Simulation summary

D8m pentavanadium trisilicide by DFT (PBEsol) → mean density of states in a window of roughly ±0.4 eV centred on E_F 0.762 states/eV per atom, VRH shear modulus G 130.3 GPa, modulus of elasticity (Hill average) 323.4 GPa, single-crystal elastic constant C11 428.9 GPa, single-crystal elastic constant C12 112.4 GPa, single-crystal elastic constant C13 105.1 GPa [lab value: shear modulus 101 GPa, Young's modulus 257 GPa (D8m)]
UIr (space group P21/c), +4.5% uniaxial strain along [010] by PBEsol+SOC (remark: doubtful) → magnetic moment 0.4 μB/atom [lab value: unstrained UIr (P21/c): saturation moment per atom 0.25 μB (2 K, magnetisation along the easy axis)]
MgCl2, sheet, -0.5% biaxial strain in its plane by r2SCAN meta-GGA → ionisation energy 8.6 eV
SnGeCSi5 (space group P222), +1.5% uniaxial strain along [001] by HSE06 hybrid DFT → theoretical bandgap 0.0 eV